Net moment: theory against experiment

cubic SrFeO3 (Pm-3m): calculated: PBE+U 0.8 μB/atom; BEEF-vdW 0.712 μB/atom | lab: 0.7 μB (saturation moment per atom, in a saturating field, 4 K, pulsed-field magnetization along [111])
CoMnO3 (R-3): calculated: DFT-PBEsol 0 μB/atom; DFT-PBE 0 μB/atom; DFT (LDA) 0 μB/atom; DFT (r2SCAN) 0 μB/atom; hybrid DFT (HSE06) 0 μB/atom | lab: 0.14 μB (saturation moment per atom, ilmenite, approximate, per formula unit); 0.144 μB (saturation moment per atom, ilmenite, extrapolated to 0 K and infinite field)
UCoGa (P-62m): calculated: DFT-PBEsol 0.324 μB/atom; DFT (LDA) 0.254 μB/atom; DFT (r2SCAN) 0.533 μB/atom; DFT-PBE 0.42 μB/atom; optB88-vdW+SOC 0.311 μB/atom | lab: 0.1867 μB (saturation moment per atom, 1.8 K, spontaneous magnetisation along c)
hexagonal Mn5Ge3 (P63/mcm): calculated: revTPSS 1.68 μB/atom; DFT (LDA) 1.436 μB/atom; TM 1.647 μB/atom; DFT-PBEsol 1.541 μB/atom; DFT (r2SCAN) 1.814 μB/atom | lab: 1.56 μB (saturation moment per atom, D8_8, 0 K); 1.62 μB/atom (on a bulk sample)
L21 Co2FeGe: calculated: DFT-PBEsol 1.351 μB/atom; hybrid DFT (HSE06) 1.5 μB/atom; DFT-PBE 1.402 μB/atom; DFT (LDA) 1.26 μB/atom; PBE0 1.5 μB/atom | lab: 1.48 μB (saturation moment per atom, Heusler); 1.43 μB (saturation moment per atom, L2_1)
LaMn2Si2 (I4/mmm): calculated: DFT (LDA) 0.626 μB/atom; DFT-PBE 0.713 μB/atom; DFT (r2SCAN) 0 μB/atom; optB86b-vdW 0.681 μB/atom; hybrid DFT (HSE06) 1.638 μB/atom | lab: 0.688 μB/atom (give or take 0.08, the ferromagnetic component of a canted order, at 3 K, by neutron diffraction, on a powder)
MnSb2O6 (P321): calculated: hybrid DFT (HSE06) 0 μB/atom; r²SCAN+U 0 μB/atom; DFT (r2SCAN) 0.185 μB/atom; PBE+U 0.185 μB/atom | lab: 0.5444 μB (saturation moment per atom, trigonal chiral layered, powder, in a saturating field, 2.4 K, pulsed-field magnetisation)
olivine-type LiCoPO4: calculated: hybrid DFT (HSE06) 0 μB/atom; DFT (r2SCAN) 0 μB/atom; DFT-PBE 0.429 μB/atom; DFT (LDA) 0.429 μB/atom; revPBE 0.429 μB/atom | lab: 0.5143 μB (saturation moment per atom, olivine, orthorhombic, along b, pulsed-field magnetization)
magnetite (Fe3O4) (Fd-3m): calculated: PBE0 0.571 μB/atom; hybrid DFT (HSE06) 0.571 μB/atom; optB86b-vdW 0.571 μB/atom; DFT-PBEsol 0.571 μB/atom; DFT (LDA) 0.569 μB/atom | lab: 0.586 μB (saturation moment per atom, approximate); 0.6 μB (saturation moment per atom, spinel)
FeCoSn (P63/mmc): calculated: DFT-PBEsol 1.034 μB/atom; LDA (VWN) 0.997 μB/atom; DFT (r2SCAN) 1.262 μB/atom; DFT-PBE 1.113 μB/atom; EV93 1.104 μB/atom | lab: 0.8567 μB (saturation moment per atom, polycrystal, 5 K, SQUID magnetometry); 0.98 μB (saturation moment per atom, polycrystal, 5 K, SQUID magnetometry)
full-Heusler Co2FeGa: calculated: PBE0 1.39 μB/atom; DFT-PBEsol 1.248 μB/atom; MGGAC 1.28 μB/atom; DFT (r2SCAN) 1.29 μB/atom; DFT (LDA) 1.218 μB/atom | lab: 1.292 μB (saturation moment per atom)
CrTa3S6 (P6322): calculated: DFT (r2SCAN) 0.304 μB/atom; r²SCAN+rVV10 0.303 μB/atom | lab: 0.28 μB (saturation moment per atom, magnetometry)
Mn2FeGa (I4/mmm): calculated: DFT (r2SCAN) 0 μB/atom | lab: 0.1775 μB (saturation moment per atom, tetragonal Heusler (D0_22-type), 5 K, magnetometry)
monoclinic Cr3Te4: calculated: DFT-PBE 1.428 μB/atom; hybrid DFT (HSE06) 1.429 μB/atom; DFT-PBEsol 1.384 μB/atom; BEEF-vdW 1.413 μB/atom; DFT (r2SCAN) 1.429 μB/atom | lab: 0.857 μB (saturation moment per atom, approximate, printed per Cr atom); 0.986 μB (saturation moment per atom, monoclinic)
C15 AmFe2: calculated: DFT (r2SCAN) 0.733 μB/atom | lab: 1.043 μB (saturation moment per atom, polycrystal, 4.2 K, Faraday magnetization up to 80 kOe)
YbCo2Si2 (I4/mmm): calculated: DFT (r2SCAN) 0.066 μB/atom | lab: 0.28 μB (saturation moment per atom, in a saturating field, along a, 0.05 K, Faraday magnetometry); 0.136 μB (saturation moment per atom, in a saturating field, along c, 0.05 K, Faraday magnetometry)